First-principles data

HfSiO<sub>4</sub> in F-43m / DFT (PBE) / theoretical smallest direct gap: 4.699 eV
Ge<sub>15</sub>P in R-3m, close pair / DFT (PBEsol) / shortest distance between the two P atoms: 2.838 Å
sulvanite Cu<sub>3</sub>NbS<sub>4</sub>, neutral niobium-on-copper antisite (NbCu), 32-atom cell / DFT (PBE) / theoretical gap between filled and empty levels: 0.063 eV
In in R-3m / DFT (PBE) / volume: 27.4 Å³/atom [measured: In (I4/mmm): volume 26.14 Å³/atom (diffraction)]
half-Heusler DyNiSb / DFT (PBEsol) / density of states within about 0.2 eV of the Fermi level: 2.885 states/eV per atom / mean Fermi velocity: 0.388 10⁵ m/s / spin polarisation near the Fermi level: -95.70 % / largest spin moment on one atom: 4.743 μB
GeO<sub>2</sub>, (001) surface slab, about 7 Å thick, with Ti for the outermost Ge / DFT (PBEsol) / electron affinity: 3.93 eV
In<sub>2</sub>O<sub>3</sub> in C2/m, (0 0 1) facet, 13.2 Å film / DFT (PBEsol) / mean distance to the nearest neighbour: 2.128 Å / distance between the film's outermost nuclei: 11.06 Å / shortest distance between two atoms: 2.066 Å
TiTaGe<sub>2</sub>Si<sub>2</sub> in C2, (1 0 0) facet, 8.5 Å film / r2SCAN meta-GGA / density of states within about 0.2 eV of the Fermi level: 0.508 states/eV per atom
Cd3SeTe2 in Imm2, (010) surface, 20.6 Å film / HSE06@PBE / theoretical smallest direct gap: 1.492 eV
In<sub>5</sub>AlP<sub>6</sub> in P-4m2, neutral indium vacancy (VIn) (site 3 of 3), 24-atom cell / HSE06 hybrid DFT / theoretical widest gap near the Fermi level: 1.204 eV / theoretical gap between filled and empty levels: 0.000 eV
C15 ZrMo<sub>2</sub> in Fd-3m, zirconium-site tungsten (WZr), 1 in 8 / DFT-LDA (remark: doubtful: it includes the strain energy of another functional's geometry) / substitution energy: 1.69 eV
KNaSe in F-43m, (1 1 0) facet, 7.7 Å film / PBE+D3(BJ) (remark: doubtful: it includes the strain energy of another functional's geometry) / surface energy: 0.39 J/m2
rhombohedral BiAlO3 in R3c, neutral Al vacancy, 40-atom cell / HSE06 hybrid DFT / theoretical widest gap near the Fermi level: 2.889 eV / theoretical gap between filled and empty levels: 0.000 eV
CaSb<sub>2</sub> in Cmcm, neutral oxygen in an interstitial position (O<sub>i</sub>), 30-atom cell, Ca-rich / PBE+D3 (remark: doubtful) / formation energy: -2.52 eV
Sc<sub>2</sub>InGaO<sub>6</sub> in R3, gallium-site cadmium (CdGa), 1 in 4 / DFT (PBE) / theoretical widest gap near the Fermi level: 3.383 eV / theoretical gap between filled and empty levels: 0.000 eV
CaF2-type CoSi<sub>2</sub>, (1 1 1) facet, 15.3 Å film / DFT-LDA / work function: 5.25 eV [measured: CoSi2 (Fm-3m): work function 4.55 eV (polycrystal)]
InAl<sub>3</sub>GaSb<sub>5</sub> in Pm / PET-OMat-S (machine-learned potential) / bulk modulus: 44 GPa
NiAs-type MgTe, (10-10) facet, 10.9 Å film / r2SCAN meta-GGA / ionization potential: 5.94 eV
Hf<sub>2</sub>ZrTiO<sub>8</sub> in P-42m, zirconium-site tantalum (TaZr), 1 in 4 / SevenNet-0 (machine-learned potential) / substitution energy: 1.74 eV
ZrSn<sub>3</sub>S<sub>4</sub>Se<sub>4</sub> in P3m1, sulfur-site antimony (SbS) (site 1 of 4), 1 in 12 / PBE+D3(BJ) / lattice constant a: 3.733 Å / lattice constant c: 23.89 Å / mean distance from the doped site to its 3 nearest neighbours: 2.921 Å / change in volume per atom: 1.153 %
PbMgSSe in R3m, (11-20) surface, 8.0 Å film / DFT (PBEsol) / electron affinity: 3.35 eV
cuprite Cu<sub>2</sub>O, (1 1 1) facet, 10.0 Å film / PET-OMAD-S (machine-learned potential) / surface energy: 0.85 J/m2
TaNbAsP in Imm2 / DFT (PBE) / lattice constant a: 3.374 Å / lattice constant b: 3.433 Å / lattice constant c: 11.59 Å / density: 9.397 g/cm³ / mean distance to the nearest neighbour: 2.563 Å / shortest distance between two atoms: 2.535 Å
Si<sub>2</sub>GeN<sub>4</sub> in P2<sub>1</sub>/m / PET-OMat-S (machine-learned potential) / volume: 11.3 Å³/atom